Computed values

Q: What does r2SCAN give for Au2 La3 Si2 (space group Immm, orthorhombic)?
A: The E$_{form}$ is -0.85 eV atom⁻¹.

Q: What does r2SCAN give for trisodium vanadate (space group R3c, rhombohedral)?
A: The E$_{form}$ is -2.32 eV atom⁻¹.
In the lab, Na3VO4 (phase not stated) shows a formation enthalpy of -1768 kJ/mol (298 K).

Q: What does r2SCAN give for UWO6 (space group Fm-3m)?
A: The E$_{form}$ is -2.71 eV atom⁻¹.

Q: What does r2SCAN give for Al12 W1 (space group Im$\bar{3}$, cubic)?
A: The E$_{form}$ is -0.07 eV atom⁻¹.

Q: What does r2SCAN give for Ba1 Ga2 Pd2 (space group P2$_1$/c, monoclinic)?
A: The E$_{form}$ is -0.74 eV atom⁻¹.

Q: What does r2SCAN give for Li2 Pt1 Si3 (space group P6$_3$/mmc, hexagonal)?
A: The E$_{form}$ is -0.53 eV atom⁻¹.

Q: What does r²SCAN+rVV10 give for Ag2 Se3 Si1 (space group Cmc2$_1$, orthorhombic)?
A: The E$_{form}$ is -0.29 eV atom⁻¹.

Task: estimate the r2SCAN result for Mn1 Mo1 P1 (space group Pnma, orthorhombic).
Answer: E$_{form}$ -0.50 eV atom⁻¹

Q: What does PBEsol give for BaPd2Si (space group Pnma)?
A: The E$_{form}$ is -0.72 eV atom⁻¹.

Task: estimate the r2SCAN result for D022 VNi$_3$.
Answer: E$_{form}$ -0.22 eV atom⁻¹

Task: estimate the PBEsol result for β-zirconium diantimonide.
Answer: E$_{form}$ -0.63 eV atom⁻¹

Task: estimate the r²SCAN+rVV10 result for zinc-blende BP (space group F-43m).
Answer: E$_{form}$ -0.49 eV atom⁻¹
In experiments on it, the formation enthalpy is -115.5 kJ/mol, or -0.5984 eV/atom (298 K, fluorine combustion calorimetry).

Q: What does r2SCAN give for Ca1 H2 S2 (space group P$\bar{3}$m1, trigonal)?
A: The E$_{form}$ is -1.05 eV atom⁻¹.

Task: estimate the r²SCAN+rVV10 result for Al1 S3 Y1 (space group Pnma, orthorhombic).
Answer: E$_{form}$ -1.83 eV atom⁻¹

Q: What does HSE06+D3 give for I2 S2 Ta1 (space group P$\bar{1}$, triclinic)?
A: The E$_{form}$ is -0.70 eV atom⁻¹.

Task: estimate the r²SCAN+rVV10 result for LaPdBi (space group P63mc).
Answer: E$_{form}$ -1.05 eV atom⁻¹